According to r²SCAN, delafossite LaCuO2 (space group R-3m, #166) (temperature: 300) has a c-axis lattice thermal conductivity at 300 K from the Boltzmann transport equation with r2SCAN of 20.30 W m-1 K-1.
At the r²SCAN level, YNiSb (space group F-43m, #216) (temperature: 300) shows a c-axis lattice thermal conductivity at 300 K from the Boltzmann transport equation with r2SCAN of 9.09 W m-1 K-1. When YNiSb (F-43m) is measured, the thermal conductivity is 2.3 W/(m K) (300 K, lattice part).
At the r²SCAN level, normal spinel MgGa2O4 (temperature: 300) shows a c-axis lattice thermal conductivity at 300 K from the Boltzmann transport equation with r2SCAN of 22.40 W m-1 K-1 and a κ_lat/α_linear (r2SCAN, 300 K) of 3.37 MW/m. When it is measured, the thermal conductivity is 16.26 W/(m K) (spinel, single crystal, 298 K).
According to r²SCAN, GeTe2 (space group I-42d) (temperature: 300) has a c-axis lattice thermal conductivity at 300 K from the Boltzmann transport equation with r2SCAN of 1.90 W m-1 K-1.
According to r²SCAN, Ba4Ca2LaAgHf8O24 (space group Pm, #6) (temperature: 300) has a c-axis lattice thermal conductivity at 300 K from the Boltzmann transport equation with r2SCAN of 1.86 W m-1 K-1.
At the r²SCAN level, LuCu6Ta7O22 (space group C2, #5) (temperature: 300) shows a c-axis lattice thermal conductivity at 300 K from the Boltzmann transport equation with r2SCAN of 1.90 W m-1 K-1.
At the r²SCAN level, MgZnSiO4 (space group Pnma, #62) (temperature: 300) shows a c-axis lattice thermal conductivity at 300 K from the Boltzmann transport equation with r2SCAN of 5.44 W m-1 K-1.
At the r²SCAN level, Cs2PbSi (space group I-42d) (temperature: 300) shows a c-axis lattice thermal conductivity at 300 K from the Boltzmann transport equation with r2SCAN of 0.19 W m-1 K-1.
According to r²SCAN, BeSc2Se4 (space group Pnma, #62) (temperature: 300) has a c-axis lattice thermal conductivity at 300 K from the Boltzmann transport equation with r2SCAN of 5.91 W m-1 K-1.
At the r²SCAN level, AlSiCN (space group P3m1) (temperature: 300) shows a c-axis lattice thermal conductivity at 300 K from the Boltzmann transport equation with r2SCAN of 233.57 W m-1 K-1.
At the r²SCAN level, CdSiSb2 (space group I-42d) (temperature: 300) shows a c-axis lattice thermal conductivity at 300 K from the Boltzmann transport equation with r2SCAN of 5.79 W m-1 K-1.
At the r2SCAN+rVV10 level, CsSbTe2Se2 (space group P-1, #2) (temperature: 300) shows a c-axis lattice thermal conductivity at 300 K from the Boltzmann transport equation with r2SCAN of 0.47 W m-1 K-1.
According to r²SCAN, LaScSi2O4N2 (space group C2/c) (temperature: 300) has a c-axis lattice thermal conductivity at 300 K from the Boltzmann transport equation with r2SCAN of 9.91 W m-1 K-1.
According to r2SCAN+rVV10, AlSi4C4N (space group R3m) (temperature: 300, grain: 20) has a c-axis lattice thermal conductivity at 300 K from the Boltzmann transport equation with r2SCAN of 204.17 W m-1 K-1.
According to r²SCAN, PbLa4Si3O13 (space group P63, #173) (temperature: 300) has a c-axis lattice thermal conductivity at 300 K from the Boltzmann transport equation with r2SCAN of 1.29 W m-1 K-1.
According to r2SCAN+rVV10, ZnInNS (space group Pmn21, #31) (temperature: 300, grain: 20) has a c-axis lattice thermal conductivity at 300 K from the Boltzmann transport equation with r2SCAN of 26.97 W m-1 K-1.
At the r²SCAN level, AlAsO4 (space group Cmmm, #65) (temperature: 300) shows a c-axis lattice thermal conductivity at 300 K from the Boltzmann transport equation with r2SCAN of 66.91 W m-1 K-1.
According to r²SCAN, CuHgZnAlSe4 (space group I-4, #82) (temperature: 300) has a c-axis lattice thermal conductivity at 300 K from the Boltzmann transport equation with r2SCAN of 1.84 W m-1 K-1.
At the r²SCAN level, bromellite (BeO) (temperature: 300) shows a c-axis lattice thermal conductivity at 300 K from the Boltzmann transport equation with r2SCAN of 376.59 W m-1 K-1. Experiment gives it a thermal conductivity of 240 W/(m K) (99.5% pure ceramic).
According to r2SCAN+rVV10, SnONH (space group P21/m, #11) (temperature: 300) has a c-axis lattice thermal conductivity at 300 K from the Boltzmann transport equation with r2SCAN of 13.09 W m-1 K-1.
According to r2SCAN+D4, GeSi2As (space group P-3m1, #164) (temperature: 300) has a c-axis lattice thermal conductivity at 300 K from the Boltzmann transport equation with r2SCAN of 3.12 W m-1 K-1.
According to r2SCAN+rVV10, TmOI (space group P4/nmm) (temperature: 300) has a c-axis lattice thermal conductivity at 300 K from the Boltzmann transport equation with r2SCAN of 0.65 W m-1 K-1.
According to r²SCAN, PbNd3Sn3TaO14 (space group P3121, #152) (temperature: 300) has a c-axis lattice thermal conductivity at 300 K from the Boltzmann transport equation with r2SCAN of 1.49 W m-1 K-1.
According to r2SCAN+rVV10, K2HgTiO4 (space group Pnma, #62) (temperature: 300) has a c-axis lattice thermal conductivity at 300 K from the Boltzmann transport equation with r2SCAN of 0.75 W m-1 K-1.
According to r²SCAN, BeB2CN4 (space group I-42m, #121) (temperature: 300) has a c-axis lattice thermal conductivity at 300 K from the Boltzmann transport equation with r2SCAN of 517.56 W m-1 K-1 and a relative increase in r²SCAN κ_lat at T = 300 K on removing phonon-isotope scattering of 25.6 %.
At the r²SCAN level, CaTiTa3V2Co2Ru4Sb7 (space group R3m, #160) (temperature: 300) shows a c-axis lattice thermal conductivity at 300 K from the Boltzmann transport equation with r2SCAN of 2.76 W m-1 K-1.
According to r²SCAN, BeAl2SiN4 (space group I-42m, #121) (temperature: 300, grain: 20) has a c-axis lattice thermal conductivity at 300 K from the Boltzmann transport equation with r2SCAN of 118.49 W m-1 K-1.
At the r²SCAN level, TaBO4 (space group I41/amd, #141) (temperature: 300) shows a c-axis lattice thermal conductivity at 300 K from the Boltzmann transport equation with r2SCAN of 51.85 W m-1 K-1 and a κ_lat/α_linear (r2SCAN, 300 K) of 14.99 MW/m.
At the r²SCAN level, AlC2P (space group I-42d, #122) (temperature: 300, grain: 20) shows a c-axis lattice thermal conductivity at 300 K from the Boltzmann transport equation with r2SCAN of 225.62 W m-1 K-1.
At the r²SCAN level, Y2W3O12 (space group P-1, #2) (temperature: 300) shows a c-axis lattice thermal conductivity at 300 K from the Boltzmann transport equation with r2SCAN of 1.40 W m-1 K-1.
At the r²SCAN level, NaGa3N3H (space group P3m1) (temperature: 300) shows a c-axis lattice thermal conductivity at 300 K from the Boltzmann transport equation with r2SCAN of 2.82 W m-1 K-1.
At the r2SCAN+rVV10 level, Lu2O2Se (space group P63/mmc, #194) (temperature: 300) shows a c-axis lattice thermal conductivity at 300 K from the Boltzmann transport equation with r2SCAN of 11.11 W m-1 K-1.